Calculated properties

| Formula | Space group | Case | Theory | Remark | Result | measured |
|---|---|---|---|---|---|---|
| Mn₃NiN (manganese nickel nitride) | P4̄m2, no. 115 | -2.4% (001) biaxial strain | PBEsol | - | volume 10 Å³/atom | unstrained Mn3NiN (Pm-3m): volume 11.74 Å³/atom (diffraction) |
| GeBi₂Te₄ | - | ultrathin sheet, biaxially strained in plane by +1% | r2SCAN | doubtful | ionization potential 5.4 eV | - |
| CsCl-type aluminum antimonide | - | - | PW91 | - | density of states within about 0.2 eV of the Fermi level 0.510 states/eV per atom | - |
| AgGaSeS | I2₁2₁2₁, no. 24 | -2% (001) biaxial strain | r2SCAN | - | longest distance from S to its first shell of neighbours 2.516 Å; strain normal to the (001) plane 2.904 % | - |
| RbCuTiN₂ | P4̄m2, no. 115 | -1.5% [100] uniaxial strain | r2SCAN | - | volume 17 Å³/atom | - |
| La₂Ag₄ZnPb | R3̄m, no. 166 | keeping the La₂Ag₄ZnGa lattice | LDA | - | density of states within about 0.2 eV of the Fermi level 0.445 states/eV per atom | - |
| BaS2 | I4/mmm | - | PBE | - | volume 31 Å³/atom | BaS2 (C2/c): volume 29.04 Å³/atom (diffraction) |
| Sn₃Bi₂ | P3̄m1, no. 164 | - | PBE | - | lowest optical phonon at the zone centre (negative if imaginary) 35.39 cm⁻¹ | - |
| GaAs (gallium(III) arsenide) | P6₃/mmc, no. 194 | - | PET-OMat-S (machine-learned potential) | - | bulk modulus 74 GPa | GaAs (cubic, F-43m): bulk modulus 75 GPa |
| sinoite (disilicon dinitride oxide) | - | -2.4% (001) biaxial strain | PET-OMat-S (machine-learned potential) | - | volume 12 Å³/atom | unstrained Si2N2O (Cmc21): volume 11.82 Å³/atom (diffraction) |
| CrFeRh₂ | Pmmm, no. 47 | - | PBEsol | doubtful | lattice constant a 2.641 Å; lattice constant b 3.590 Å; lattice constant c 5.311 Å; density 10.34 g/cm³; mean distance to the nearest neighbour 2.592 Å | - |
| PbCaZr₂O₆ | I4̄2m, no. 121 | - | MS2 | - | volume 14 Å³/atom | - |
| cubic BaCl2 | Fm-3m | - | PBE0@PBE | - | theoretical smallest direct gap 7.632 eV | - |
| Ni₅Ge₃ | C2/c, no. 15 | pressure: 20 GPa | LDA (VWN) | - | density of states within about 0.4 eV of the Fermi level 0.485 states/eV per atom | - |
| PbZrO3 | Amm2 | - | PW91 | - | theoretical smallest direct gap 2.937 eV | - |
| hexagonal diamond Si | P63/mmc | +1.6% uniaxial strain along [0001] | rSCAN | - | volume 20 Å³/atom | unstrained Si (Fd-3m): volume 20.02 Å³/atom (298 K, diffraction) |
| In₂AlPSb₂ | P3m1, no. 156 | pressure: 2 GPa | B3PW91 | - | theoretical smallest direct gap 0.275 eV | - |
| InGaO₃ | R3c, no. 161 | -0.8% [112̄0] uniaxial strain | PBEsol | - | mean transverse strain 0.279 % | - |
| Ag₄ClI₃ | P3m1, no. 156 | - | PBE+D3(BJ) | - | bulk modulus 20 GPa | - |
| AlGaP₂ | P3m1, no. 156 | - | PET-MAD-S 1.6 (machine-learned potential) | - | volume 20 Å³/atom | - |
| NiPt | R-3m | on the lattice of NiCu | r2SCAN | - | magnetic moment 0.5 μB/atom | unstrained NiPt (disordered, Fm-3m): saturation moment per atom 0.25 μB (disordered, vibrating sample magnetometer) |
| TaCuAl₁₀ | R3̄, no. 148 | +2% [0001] uniaxial strain | rSCAN | - | density of states within about 0.4 eV of the Fermi level 0.415 states/eV per atom; energy relative to the unstrained cell 2.627 meV/atom; uniaxial stress, positive in tension 2.517 GPa | - |
| NaAlTe₂ | Amm2, no. 38 | - | PBE+D3(BJ) | - | density 4.586 g/cm³; mean distance to the nearest neighbour 2.760 Å; lattice constant a 3.874 Å; lattice constant b 3.857 Å; lattice constant c 14.79 Å; mean distance from the Na site to its 5 nearest neighbours 3.106 Å | - |
| TaWRu₂ | Pmmm, no. 47 | pressure: 10 GPa | PBEsol | - | volume 15 Å³/atom | - |